Computed values

CaCrF<sub>6</sub> [No. 148] by MS-B86bl (remark: doubtful: it includes the strain energy of another functional's geometry) → formation energy -2.88 eV/atom
BiSI (bismuth thioiodide) [No. 12] by PET-OMAD-S+D3(BJ) (machine-learned potential) → formation energy -0.68 eV/atom; vs measured: BiSI (Pnma): formation enthalpy = -121.2 kJ/mol (powder, 298 K, EMF with an ionic-liquid electrolyte)
CaSnSSe [No. 25] by DFT (PBEsol) → formation energy -1.27 eV/atom
AgBiOSe [No. 129] by HSE06+D3(BJ) → formation energy -0.69 eV/atom
2H-ScCuO<sub>2</sub> [No. 194] by optB88-vdW → formation energy -2.69 eV/atom
Sn3Si5 [P-43m] by DFT-LDA → formation energy 0.13 eV/atom
AuAgCu [No. 107] by HSE06 hybrid DFT → formation energy -0.02 eV/atom
MgCoSb [No. 216] by RPA@r²SCAN → formation energy -0.18 eV/atom
RbIrS<sub>2</sub> [No. 160] by r2SCAN meta-GGA → formation energy -0.84 eV/atom
SnHgS<sub>2</sub> [No. 156] by WC (remark: doubtful: it includes the strain energy of another functional's geometry) → formation energy -0.26 eV/atom
BaSn<sub>3</sub>Pd [No. 107] by DFT (PBEsol) → formation energy -0.71 eV/atom
Zr<sub>2</sub>CoSi<sub>2</sub> [No. 71] by r²SCAN+rVV10 → formation energy -0.89 eV/atom
Ag<sub>2</sub>GeTe<sub>2</sub>S [No. 36] by r²SCAN+SOC → formation energy -0.13 eV/atom
LiSnAs [No. 166] by rVV10 → formation energy -0.39 eV/atom
Ba<sub>4</sub>ZnCdAs<sub>4</sub> [No. 8] by r2SCAN meta-GGA (remark: doubtful: this method may have relaxed the cell to another structure than the given one) → formation energy -1.13 eV/atom
SrLi<sub>2</sub>PtPb [No. 107] by HSE06 hybrid DFT → formation energy -0.50 eV/atom
Cu2MnSnTeSe3 [Cm] by HSE06 hybrid DFT → formation energy -0.51 eV/atom
K<sub>2</sub>BeGeTe<sub>4</sub> [No. 82] by PET-OMat-S (machine-learned potential) → formation energy -0.56 eV/atom
CaMg2Ag2 [I4/mmm] by MS0 → formation energy -0.28 eV/atom
LiBaOH [No. 129] by DFT (PBEsol) → formation energy -1.57 eV/atom
Ba<sub>2</sub>RhCu<sub>2</sub> [No. 166] by r²SCAN+SOC → formation energy -0.10 eV/atom
RuCu<sub>2</sub> [No. 71] by r2SCAN meta-GGA → formation energy 0.31 eV/atom
LaY3O4Br2I2 [I4mm] by HSE06+D3(BJ) → formation energy -3.23 eV/atom
CsCdBiCl<sub>6</sub> [No. 149] by r²SCAN+SOC → formation energy -1.47 eV/atom